Formula	Space group	System	Theory	Remark	Result	measured
CoPtNi6	P4/mmm	-	EAM (force field)	-	C44 112.4 GPa	-
LiCrTiO4	Imma	+1.6% biaxial strain in the (010) plane	rigid-ion Morse (force field)	-	energy relative to the unstrained structure 4.682 meV/atom; average in-plane stress (tensile positive) 4.317 GPa	-
Pd3Ni3Zn2N2	#99	-	DFT (PBE)	-	unit-cell parameter a 3.978 Å; cell length c 7.882 Å; ρ_calc 8.707 g cm⁻³; average nearest-neighbour interatomic distance 2.092 Å	-
berlinite aluminium orthophosphate	-	-	DFT (PBE)	-	atomic volume 13.8 Å3/atom	volume 12.86 Å³/atom (diffraction)
In5N2P2As	#119	-	DFT-LDA	doubtful: it includes the strain energy of another functional's geometry	ΔEf -0.05 eV per atom	-
monoclinic caustic soda	#11	under biaxial strain of +2% in the (001) plane, other dimensions fixed	DFT (r2SCAN)	doubtful	mh* (harmonic average over directions) 1.526 m0	-
double perovskite Cs2AgInF6	Fm-3m	+3% uniaxial strain along [001], other dimensions held	DFT (PBE)	doubtful	mh* (harmonic average over directions) 1.899 m0	-
Cd2SSe	#166	-	DFT (r2SCAN)	doubtful: it includes the strain energy of another functional's geometry	ΔEf -0.67 eV per atom	-
LiLaZrTiO6	#10	-	PBE+U	without LO-TO splitting	top zone-centre optical mode 762 cm⁻¹	-
GaAlSb2	#156	-0.75% uniaxial strain parallel to [11-20]	DFT (PBEsol)	-	unit-cell parameter a 4.328 Å; cell length c 21.43 Å; ρ_calc 4.902 g cm⁻³; average nearest-neighbour interatomic distance 2.649 Å; shortest Al nearest-neighbour distance 2.652 Å; longest Al–neighbour distance in the first coordination sphere 2.680 Å	-
K2PtC2	#164	+3% [11-20] uniaxial strain, lateral dimensions fixed	DFT (PBE)	-	calculated Eg 0.86 eV	-
hafnium zirconate (HfZrO4)	#88	(001) biaxial strain, ε = +3%	HSE06@PBE	-	calculated Eg 5.67 eV	-